Simulation summary

La3O (R-3c); r2SCAN; volume per atom 28.1 A^3/atom
Lu2TeSI2 (P21/m); HSE06; volume per atom 40.0 A^3/atom
GeIr (Pnma); r2SCAN; volume per atom 15.7 A^3/atom [experiment: volume 15.37 Å³/atom (diffraction)]
Ag2GeHgS2Se2 (Pc), no spin; r2SCAN; volume per atom 24.8 A^3/atom
As2Ge5Te8 (P-3m1); r2SCAN+rVV10; volume per atom 26.8 A^3/atom
Hf3Ta2C5 (R-3m); r2SCAN; volume per atom 11.9 A^3/atom
HgI12Mg2Sn3 (P-1); HSE06; volume per atom 42.8 A^3/atom
Sc8HTe12 (Amm2), no spin; r2SCAN+rVV10; volume per atom 28.4 A^3/atom
CsGa8Pt5 (P4/mmm); r2SCAN; volume per atom 20.5 A^3/atom
CsCu3O2 (R-3m); r2SCAN+U+rVV10; volume per atom 18.3 A^3/atom [experiment: CsCu3O2 (P-3m1): volume 21.65 Å³/atom (diffraction)]
GaO4Pa (P2/c); r2SCAN; volume per atom 11.7 A^3/atom
Fe10Al6B (P-31m); r2SCAN; volume per atom 12.2 A^3/atom